How well do first-principles methods describe LiH2AsO4 (Pna21)?

Volume: calculated: the RPA on the volume (on r2SCAN's orbitals) 11.41 Å³/atom; r2SCAN meta-GGA 11.27 Å³/atom; r2SCAN+D4 11.07 Å³/atom | lab: 11.31 Å³/atom (diffraction)